Simulation summary

NaAlO2 (space group I-42d) was studied in revTPSS, where its cell volume per atom equals 12.3 Å^3/atom.
Within PET-MAD-S 1.6 (machine-learned potential), rock-salt CsF (space group Fm-3m) (ε_biax = +2.25% in the (001) plane) is found to have a cell volume per atom of 28.2 Å^3/atom. Experiment gives unstrained CsF (Fm-3m) a volume of 27.11 Å³/atom (diffraction).
Within r2SCAN, Na2HgCl2Br2 (space group C2) is found to have a cell volume per atom of 28.6 Å^3/atom.
Zr4Ag3In (space group P4/mmm) was studied in PBEsol, where its cell volume per atom equals 19.5 Å^3/atom.
Within HSE06, Zr3Co6Al2In (space group Immm) (remark: doubtful) is found to have a cell volume per atom of 15.6 Å^3/atom.
Within r²SCAN+D3(BJ), InGa3TeSeS2 (space group Cm) is found to have a cell volume per atom of 26.2 Å^3/atom.
HPbSI (space group C2/m) was studied in optB86b-vdW, where its cell volume per atom equals 25.5 Å^3/atom.
Ba2AgAu4Sb3 (space group P-4m2) was studied in PET-MAD-S 1.6 (machine-learned potential), where its cell volume per atom equals 25.9 Å^3/atom.